First-principles data

According to PBEsol, Al4OsRu (space group C2/m) has a shortest interatomic distance d_min of 2.583 Å.
According to r²SCAN, the V_O^0 defect in InO3Sc (space group R3c) (40-atom cell, from the pure elements) has an energy of formation of 5.0 eV.
According to PBEsol, Fe6LiSi4 (space group R-3m) has a density of states within about 0.4 eV of the Fermi energy of 0.698 states/eV per atom, a spin polarisation in the vicinity of the Fermi level of -61.51 % and a maximum spin magnetic moment on a single atom of 1.526 μB.
According to LDA, a (0001) slab of Cu3InO2 (space group R-3m) (9.7 Å film) has a density of states within about 0.2 eV of the Fermi energy of 0.056 states/eV per atom.
According to r²SCAN, Ge2PbSe4Sn (space group Pm) has a hole effective mass (harmonic mean over directions) of 0.438 m₀.
According to PBEsol, the (010) surface of γ-Y2Si2O7 (space group P21/c) (10.8 Å film) has a surface energy per unit area of 1.1 J/m2.
According to PBEsol, a (10-10) slab of Al2Ru (space group P-3m1) (9.9 Å film) has a mean nearest-neighbour (NN) spacing of 2.494 Å, a vertical distance between the film's topmost and bottommost nuclei of 8.804 Å and a shortest interatomic distance d_min of 2.459 Å.
At the r²SCAN level, BaO9SnSr2Ti2 (space group P3m1) shows a cell volume per atom of 13 Å3/atom.
According to PBEsol, SnSi2GeO8 (space group C2) has a static ε_r of 5.
According to PBE, a (100) slab of ordered Cd0.8Hg0.2Te (space group Imm2) (6.9 Å film) (remark: doubtful: it includes the strain energy of another functional's geometry) has a surface energy per unit area of 0.3 J/m2.
According to PBE, the Pd_Ti defect in ordered Zr0.5Ti0.5O2 (space group I-4m2) (11.1% Pd) has a lattice parameter a of 3.930 Å, a c lattice constant of 10.24 Å, a mean dopant-site bond length (CN = 6) of 2.033 Å and a volumetric strain based on volume per atom of 0.362 %.
According to GLLB-SC, a 2D slab of SSeZr (space group P3m1) (3 layers) has a computed band-gap energy of 1.2 eV. In the lab, bulk SSeZr (alloy, P-3m1) shows a band gap of 1.32 eV (optical absorption).
According to HSE06@PBE, a (11-20) slab of BeMgO2 (space group P3m1) (4.5 Å film) has a computed direct band gap of 4.927 eV.
According to PBEsol, a (001) slab of KNa2S4Sb (space group I-42m) (7.8 Å film) has an ionization potential (IP) of 6.2 eV.
According to MACE-MPA-0 (machine-learned potential), SnGe2 (space group P3m1) has an E_form of 0.0 eV/atom.
At the revPBE+D3(BJ) level, the (11-20) surface of SrCu2Ga (space group R-3m) (4.2 Å film) shows a workfunction of 3.1 eV.
At the HSE06@PBE level, a neutral Sb vacancy (5-fold site) in Sb2SSeI2 (space group Pmn21) (24-atom cell) shows a computed maximum gap around the Fermi energy of 0.893 eV, a computed HOMO-LUMO energy gap ΔE_HL of 0.400 eV, a total magnetization of the cell of 1 μB and a maximum spin magnetic moment on a single atom of 0.124 μB.
According to SevenNet-0 (machine-learned potential), ordered Mg0.5Zn0.5GeO3 (space group Cm) has a Debye temperature from elastic constants of 428.7 K.
According to r²SCAN, Al2CoNi2Ti (space group Amm2) has a cell volume per atom of 12 Å3/atom.
According to LDA, the (001) surface of rock-salt LiCl (space group Fm-3m) (15.4 Å film) has an ionization potential (IP) of 7.5 eV.
At the SevenNet-l3i5 (machine-learned potential) level, Ca4Zr4S11O (space group P1) shows a polycrystalline transverse sound velocity of 3.001 km/s and a Debye temperature from elastic constants of 356.8 K.
According to HSE03, the V_O^0 defect (site 6 of 6) in titanium orthosilicate (space group P2) (36-atom cell) has a computed maximum gap around the Fermi energy of 3.408 eV and a computed HOMO-LUMO energy gap ΔE_HL of 3.408 eV.
At the PBE level, BiGe2ScSeTe4 (space group Cm) (remark: doubtful: it includes the strain energy of another functional's geometry) shows an E_form of -0.4 eV/atom.
At the PBEsol level, a (100) slab of Fe2Ni3 (space group C2/m) (3.6 Å film) shows a mean nearest-neighbour (NN) spacing of 2.393 Å, a vertical distance between the film's topmost and bottommost nuclei of 2.231 Å and a shortest interatomic distance d_min of 2.379 Å.